First-principles data

When wolframite-type ScNbO4 (space group P2/c) is calculated with HSE06, the calculated energy gap is 5.22 eV. Measurements on it find an optical gap of 4.8 eV (from a fit with excitons, not a Tauc plot, at room temperature, by diffuse reflectance, on a powder).